Within DFT (PBEsol), ordered YSe<sub>0.5</sub>S<sub>0.5</sub> (P4/mmm, No. 123) is found to have a density ρ of 5.530 g/cm³, a ⟨d<sub>NN</sub>⟩ of 2.788 Å, an average distance between S and its 6 nearest neighbours of 2.789 Å and an average distance between Se and its 6 nearest neighbours of 2.789 Å.
zinc-blende AlP (F-43m) was studied in PBEsol on HSE06 bands + SOC, where its isotropic average of the electron mobility at room temperature equals 520.4 cm²/(V s) and its 300 K hole mobility μ<sub>p</sub>, avg. over crystal directions equals 96.93 cm²/(V s). In the lab, it shows an electron mobility of 80 cm²/(V s) (zincblende, 300 K, high-purity).
Within DFT (PBEsol), wurtzite cadmium sulfide (P6<sub>3</sub>mc, No. 186) (P = 4.5 GPa) is found to have a lowest optical-branch frequency at the BZ center (negative for an imaginary mode) of 27.02 cm^-1.
SbIn (Pm-3m, No. 221) (lattice parameters set to RhIn values) was studied in DFT (PBEsol), where its λ<sub>ep</sub> equals 0.423 and its electronic mean free path at room temperature equals 19.95 nm.
Within bond-order (force field), zinc blende cadmium selenide (-0.8% [001] uniaxial strain) is found to have a volume per atom of 27.5 Å³/atom. Measurements on unstrained CdSe (P63mc) find a volume of 28.05 Å³/atom (diffraction).
Within DFT (PBEsol), B2 ScAg (Pm-3m, No. 221) (ε = +3% along [001], all other strain components zero) is found to have an intrinsic resistivity at 300 K of 23.5 μΩ cm.
K<sub>3</sub>P (potassium phosphide) (Fm-3m, No. 225) was studied in WC, where its calculated smallest direct gap equals 1.068 eV.
Within DFT-LDA, GaAl<sub>2</sub>As<sub>3</sub> (P3m1, No. 156) is found to have a volume per atom of 22.3 Å³/atom.
ordered Mg<sub>0.5</sub>Cd<sub>0.5</sub>Se (P-4m2, No. 115) was studied in DFT (PBEsol), where its lowest optical-branch frequency at the BZ center (negative for an imaginary mode) equals 55.64 cm^-1, its average lattice thermal conductivity at room temperature equals 6.641 W/m·K, its 300 K lattice thermal conductivity (LTC) transverse to the c axis equals 6.978 W/m·K, its κ<sub>ph</sub> ∥ c at room temperature equals 5.969 W/m·K and its average lattice thermal conductivity of the isotopically pure crystal at room temperature equals 6.829 W/m·K.
Within r2SCAN meta-GGA, KLuS2 (R-3m) is found to have a m<sub>e</sub>* of 0.52 mₑ.
rock-salt LaAs (Fm-3m) was studied in MACE-MPA-0 (machine-learned potential), where its volume per atom equals 29.8 Å³/atom. Measurements on LaAs (Fm-3m) find a volume of 29.09 Å³/atom (diffraction).
wurtzite zinc sulfide (+1% [0001] uniaxial strain) was studied in Stillinger-Weber (force field) (remark: without LO-TO splitting), where its highest-frequency Γ mode without LO–TO splitting equals 473 cm^-1. When unstrained ZnS (F-43m) is measured, the highest zone-centre phonon is 277 cm⁻¹ (Raman scattering at room temperature).